Crystal	Symmetry	System	Functional	Volume [Å³ per atom]	experimental value
trigonal Se	P3221	+0.8% biaxial strain in the (0001) plane	optB88-vdW	26.5	unstrained Se (P3121): volume = 27.26 Å³/atom (diffraction)
RuCo4Si10	I4/mmm, No. 139	-	GGA-PBE	13.3	-
Zn4Si3GeN8	P1, No. 1	-	r²SCAN	10.6	-
Ni3In2Sb2	Cm, No. 8	+1.5% biaxial strain in the (010) plane	GGA-PBE	18.7	-
Ti3VSi2Ge2	Pmmm, No. 47	-0.8% biaxial strain in the (001) plane	PET-MAD-S 1.6 (machine-learned potential)	14.7	-
CuBiH4	Cmmm	at 4 GPa	LDA	10.1	-
Hf3N2O3	Cmcm	-	optB88-vdW	14.1	-
Au2MgGeS4	I-42m, No. 121	-	GGA-PBEsol	21.6	-
LiPtInGa	F-43m, No. 216	-	GGA-PBE	16.7	-
WTiO4	Cmmm, No. 65	-	GGA-PBE	11.1	-
Si4Ge3Sn	Cm	-	PET-MAD-S 1.6 (machine-learned potential)	22.8	-
Hf3SiO8	Immm, No. 71	+0.8% uniaxial strain along [010]	SevenNet-0 (machine-learned potential)	11.6	-
WMoSe4	Pmma, No. 51	-1% biaxial strain in the (100) plane	GFN1-xTB (tight binding)	19.0	-
HfCo2Si2	I4/mmm, No. 139	-	SevenNet-0 (machine-learned potential)	13.4	-
Ga2SeS	P-3m1, No. 164	-	MACE-MPA-0+D3(BJ) (machine-learned potential)	23.5	-
B27 TiSi	-	-	RPBE	15.9	-